## hexagonal Be<sub>2</sub>Hf intermetallic (P6/mmm, no. 191)
PBEsol results
density of states within about 0.2 eV of the Fermi energy: 0.539 states/eV per atom
mean carrier speed at the Fermi energy: 4.895 10⁵ m/s

## trigonal PtSbSe (P3m1, no. 156), Ge incorporated on the Sb sublattice (Ge<sub>Sb</sub>), 1-in-9 replacement
HSE06 results
substitution energy: 0.55 eV

## rhombohedral Ta<sub>3</sub>Nb<sub>4</sub>C<sub>7</sub> (tantalum niobium carbide) (R-3m, no. 166), Ti incorporated on the Ta sublattice (Ti<sub>Ta</sub>) (site 2 of 2), 11.1% Ti substitution
r²SCAN results
density of states within about 0.4 eV of the Fermi energy: 0.326 states/eV per atom

## tetragonal Fe<sub>5</sub>CoNi<sub>4</sub> intermetallic (P4/m, no. 83), (110) surface, t<sub>film</sub> = 7.9 Å
HISS results
remark: doubtful: it includes the strain energy of another functional's geometry
E<sub>surf</sub>: 1.86 J m-2

## monoclinic ordered NbAs<sub>0.25</sub>P<sub>0.75</sub> (Pc, no. 7), neutral missing P atom (v<sub>P</sub>) (site 2 of 3), periodic cell with 32 atoms
r²SCAN results
avg. 1NN radial relaxation around the defect (+ outward, − inward): 0.034 Å
maximum host-atom displacement: 0.058 Å

## HfCoAs (Pnma), neutral Co vacancy, 24-atom cell
r²SCAN results
density of states within about 0.4 eV of the Fermi energy: 0.451 states/eV per atom

## monoclinic Zr<sub>5</sub>TaSb<sub>2</sub> (zirconium tantalum antimonide) (C2/c, no. 15), neutral Sb-on-Ta antisite (Sb<sub>Ta</sub>), relative to the pure elements, supercell of 32 atoms
r2SCAN+SOC results
remark: doubtful: it includes the strain energy of another functional's geometry
formation enthalpy: -2.00 eV

## monoclinic NbW<sub>2</sub>AlN<sub>4</sub> (niobium tungsten aluminum nitride) (Pm, no. 6), neutral missing N atom (v<sub>N</sub>) (site 2 of 4), periodic cell with 32 atoms
r2SCAN+SOC results
density of states within about 0.4 eV of the Fermi energy: 0.316 states/eV per atom

## wolframite-type NbO<sub>4</sub>Sc (P2/c, no. 13), Sb incorporated on the Nb sublattice (Sb<sub>Nb</sub>), 1-in-4 replacement
vdW-DF-cx results
calculated width of the largest electronic gap close to E<sub>F</sub>: 3.294 eV
calculated HOMO-LUMO energy gap ΔE<sub>HL</sub>: 3.294 eV
observed: NbO4Sc (P2/c): optical gap = 4.8 eV (from a fit with excitons, not a Tauc plot, at room temperature, by diffuse reflectance, on a powder)

## tetragonal AsFe<sub>2</sub>PSr (I4mm, no. 107)
LDA results
density of states within about 0.4 eV of the Fermi energy: 0.677 states/eV per atom

## monoclinic As<sub>3</sub>Nb<sub>4</sub>P<sub>3</sub>Ta<sub>2</sub> (C2, no. 5), neutral P-on-As antisite (P<sub>As</sub>) (next to 4 Nb and 2 Ta), periodic cell with 36 atoms
HSE06 results
calculated HOMO-LUMO energy gap ΔE<sub>HL</sub>: 0.000 eV

## Sc2Co3Ga (P63/mmc)
r2SCAN+rVV10 results
density of states within about 0.4 eV of the Fermi energy: 0.649 states/eV per atom
spin polarisation of the electronic states near the Fermi level: -27.61 %
maximum site-projected spin moment: 1.686 Bohr magnetons